Computed values

At the DFT (PBEsol) level, O6RuScSr2 in C2/m, No. 12 shows an energy of formation of -2.59 eV/atom.

According to r²SCAN+rVV10, Ge3STe2 in Cm, No. 8 has an energy of formation of -0.10 eV/atom.

According to DFT (PBEsol), Co3Mn4Ni in Amm2, No. 38 has an energy of formation of 0.01 eV/atom.

According to SCAN, Sn3Ge3Se5Te in P4mm (remark: doubtful: it includes the strain energy of another functional's geometry) has an energy of formation of -0.23 eV/atom.

According to r²SCAN+rVV10, BeHg2Se5Zn2 in R3m, No. 160 has an energy of formation of -0.54 eV/atom.

At the hybrid DFT (HSE06) level, AgCuNiSn in Pmmm, No. 47 (remark: doubtful: it includes the strain energy of another functional's geometry) shows an energy of formation of -0.01 eV/atom.

At the SevenNet-0 (machine-learned potential) level, CaB4O7 in Cmcm shows an energy of formation of -2.61 eV/atom. In the lab, CaB4O7 (amorphous) shows a formation enthalpy of -786.2 kcal/mol (298 K, glass).

At the MACE-MPA-0 (machine-learned potential) level, Gd3NSn in Pm-3m, No. 221 shows an energy of formation of -1.09 eV/atom.

At the MACE-MPA-0 (machine-learned potential) level, Co3CuNi3Pt in Fmmm, No. 69 shows an energy of formation of 0.02 eV/atom.

According to DFT (r2SCAN), WTi2VO8 in P2/m has an energy of formation of -2.87 eV/atom.

At the SCAN level, Ba4O8SnW in P4/mmm, No. 123 shows an energy of formation of -2.67 eV/atom.

According to DFT (PBEsol), InPd9Sn2 in P4/mmm, No. 123 has an energy of formation of -0.51 eV/atom.

At the rev-vdW-DF2 level, InAs in P-6m2 shows an energy of formation of 0.26 eV/atom. In the lab, InAs (F-43m) shows a formation enthalpy of -58.6 kJ/mol (298 K).

According to DFT (PBEsol), Na2Nb2S5Se in Cm, No. 8 has an energy of formation of -1.02 eV/atom.

According to DFT (r2SCAN), CaHgSr4 in P4/mmm, No. 123 has an energy of formation of -0.19 eV/atom.

At the DFT (r2SCAN) level, InO4P in P6_222, No. 180 shows an energy of formation of -2.13 eV/atom.

According to DFT (r2SCAN), Au2CuGa2La in P-3m1, No. 164 (remark: doubtful: this method may have relaxed the cell to another structure than the given one) has an energy of formation of -0.54 eV/atom.

According to DFT (PBEsol), CuTa in R-3m, No. 166 has an energy of formation of 0.27 eV/atom.

At the hybrid DFT (HSE06) level, CGePb in I-4m2, No. 119 (remark: doubtful: it includes the strain energy of another functional's geometry) shows an energy of formation of 0.99 eV/atom.

According to DFT (r2SCAN), Cd2S5TeZn4 in P3, No. 143 has an energy of formation of -0.84 eV/atom.

According to DFT (PBEsol), AlAuSTe in I2_12_12_1, No. 24 has an energy of formation of -0.37 eV/atom.

According to DFT (LDA), Fe2GaHf2InIr2 in P-4m2, No. 115 (remark: doubtful: it includes the strain energy of another functional's geometry) has an energy of formation of -0.52 eV/atom.

According to DFT (PBEsol), WGa12 in Im-3 has an energy of formation of -0.04 eV/atom.

At the BEEF-vdW level, MoPt2-type Pt2V in Immm, No. 71 shows an energy of formation of -0.51 eV/atom. Measurements on it find a formation enthalpy of -111.6 kJ/mol, or -0.3856 eV/atom (direct synthesis calorimetry at 1473 K).

According to DFT (r2SCAN), AsB5P2Sb2 in R3m, No. 160 (R3m atomic arrangement with 12% mixed pairs) has an energy of formation of 0.05 eV/atom.

At the LAK level, AsIn6N2P3 in P3m1, No. 156 (remark: doubtful: it includes the strain energy of another functional's geometry) shows an energy of formation of -0.18 eV/atom.

According to hybrid DFT (HSE06), AsCdGe2HgP3 in P1, No. 1 (remark: doubtful: it includes the strain energy of another functional's geometry) has an energy of formation of -0.08 eV/atom.

According to SevenNet-0 (machine-learned potential), As3SbSi2Zn2 in C2, No. 5 has an energy of formation of -0.13 eV/atom.

At the WC level, GeIn2S4Sn in P2/m, No. 10 (remark: doubtful: it includes the strain energy of another functional's geometry) shows an energy of formation of -0.47 eV/atom.

According to DFT (PBEsol), Al2Fe7 in P-3m1, No. 164 has an energy of formation of -0.18 eV/atom.

At the PET-OMat-S (machine-learned potential) level, TiTaIrCo5 in Pmm2 shows an energy of formation of -0.34 eV/atom.

At the r²SCAN+SOC level, BaPdSn2 in Cmcm, No. 63 shows an energy of formation of -0.75 eV/atom.